Calculations on LaY2Cu (P4/mmm, No. 123) with vdW-DF2 yield a volume of 29.4 Å³ per atom.
Calculations on Cs3PS3 (R3m, No. 160) with DFT (PBEsol) yield a shear modulus (Hill average) of 7.58 GPa, a Young's modulus (Hill average) of 19.46 GPa, an elastic constant C11 of 20.43 GPa, an elastic constant C12 of 5.71 GPa and an elastic constant C13 of 12.90 GPa.
With r2SCAN meta-GGA, we obtain for BeCN2 (I-4m2) (+2% uniaxial strain along [001]) a mean transverse strain of -0.629 %.
With DFT (PBEsol), we obtain for SrCaAuAs (F-43m, No. 216) (remark: without LO-TO splitting) a top optical phonon of 161 cm⁻¹.
Calculations on BeZnCdTe3 (Cc, No. 9) with HSE06 hybrid DFT yield a hole mass (harmonic mean over directions) of 0.331 m_e and an energy of mixing from BeCd2Te3 and BeZn2Te3 in the Cc structure of 3.248 meV/atom.
Calculations on Ti3NbCu2 (P4/mmm, No. 123) (lattice fixed to that of Ti3NbPd2) with WC yield a net moment of 0.16 μB per atom.
Calculations on InGa5Sb6 (R3, No. 146) with r2SCAN meta-GGA yield a volume of 29.8 Å³ per atom.
Calculations on Heusler VCo2Al with PBEsol+DMFT yield a largest lasting moment of a d shell in the paramagnet of 0.573 μB, a largest instantaneous moment of a d shell of 1.852 μB and a mass enhancement of the quasiparticles of 2.006.
Calculations on SrAl4S7 (C2/c, No. 15) (-1% [010] uniaxial strain) with r2SCAN meta-GGA yield an energy relative to the unstrained cell of 0.474 meV/atom and a uniaxial stress, positive in tension of -0.620 GPa.
Calculations on Rb2PbZnF6 (Fm-3m, No. 225) with vdW-DF yield a volume of 18.6 Å³ per atom.
Calculations on Cs2Sr2BiAs (P4mm) with r2SCAN meta-GGA yield an energy of formation of -0.95 eV per atom.
Calculations on Li2AgAuSnS4 (I222, No. 23) with r2SCAN meta-GGA yield a hole mass (harmonic mean over directions) of 0.946 m_e.
With rVV10, we obtain for H2InI3Br2 (P1, No. 1) a bulk modulus of 9 GPa.
When LaCoGe (P4/nmm) is measured, a = 4.194, c = 7.028 Å (diffraction). With r2SCAN meta-GGA, we obtain for LaCoGe (P4/nmm) a lattice constant a of 4.337 Å, a lattice constant c of 6.737 Å, a density of 7.090 g/cm³, a mean distance to the nearest neighbour of 2.651 Å and a mean distance from Co to its 4 nearest neighbours of 2.485 Å.
With r2SCAN meta-GGA, we obtain for V2NiSi2 (Immm, No. 71) (lattice fixed to that of Nb2NiSi2) a density of states within about 0.2 eV of the Fermi level of 0.522 states/eV per atom.
Calculations on BiSb3Te4S2 (Pm, No. 6) with HSE06+D3(BJ) yield an energy of formation of -0.24 eV per atom.